Computed values

[DFT-PBE] ZnAlPS [No. 160]: D_calc = 3.15 g cm⁻³, energy relative to competing phases = -9 meV atom⁻¹, cohesive energy Ec = 3.51 eV atom⁻¹
[hybrid DFT (HSE06)] Cs2Se3S2 [No. 19]: computed band gap = 1.97 eV
[DFT (r2SCAN)] LiOH [I-42d]: volume = 7.4 A^3/atom; vs experiment: LiOH (P4/nmm): volume = 9.08 Å³/atom (diffraction)
[a calculation of effective masses (r2SCAN on HSE06's structure, without spin-orbit coupling)] ThSeS [No. 131]: average hole effective mass = 0.65 m₀, electron density-of-states effective mass = 1.77 m₀, lightest principal electron mass = 0.88 m₀, electron effective mass in the heaviest direction = 0.91 m₀, splitting between the lowest and next conduction bands at the conduction band minimum = 0.00 eV, valence-band density-of-states effective mass in r2SCAN = 3.48 m₀
[r2SCAN+rVV10] B2As4O9 [No. 173]: volume = 15.1 A^3/atom
[DFT (r2SCAN)] PbBrCl [Pnma]: D_calc = 6.36 g cm⁻³, energy relative to competing phases = -7 meV atom⁻¹, cohesive energy Ec = 3.06 eV atom⁻¹
[DFT (r2SCAN)] GdHfH4 [No. 123]: computed band gap = 0.00 eV
[a learned potential, which relaxed it where DFT didn't] DyZn4In [F-43m]: average atomic volume at the MLIP-relaxed geometry = 18.62 A^3/atom, formation energy E_f from a purely MLIP-based relaxation = -0.163 eV atom⁻¹, energy above hull after MLIP-only relaxation = 167 meV atom⁻¹
[DFT-PBEsol] Pd6Zn2SiP [No. 99], wavelength: 532, thickness: 10: chroma C* = 12, integrated solar absorptance A_sol of an optically flat surface = 37 %, light transmittance τv of a layer of thickness 10 nm under daylight illumination = 35 %, bandwidth of hyperbolic dispersion = 0.00 eV, variation of reflectance R with polarisation at 532 nm = 7 points
[DFT (r2SCAN)] Mg4CuTl5 [No. 83]: volume = 23.7 A^3/atom
[r2SCAN+rVV10] ThSbN [P4/nmm]: E_form = -1.49 eV atom⁻¹
[hybrid DFT (HSE06)] CaO2 [No. 15]: E_form = -1.99 eV atom⁻¹; vs experiment: CaO2 (I4/mmm): formation enthalpy = -652.7 kJ/mol (298 K)
[hybrid DFT (HSE06)] MgThS3 [No. 63]: net spin moment = 0.00 Bohr magnetons per atom
[hybrid DFT (HSE06)] TlBaLaF6 [No. 174]: computed band gap = 5.11 eV
[DFT (r2SCAN)] Zn2SiO4 [No. 121]: volume = 12.3 A^3/atom; vs experiment: Zn2SiO4 (R-3): volume = 12.52 Å³/atom (diffraction)
[hybrid DFT (HSE06)] RbMoO3F [P1]: computed band gap = 3.47 eV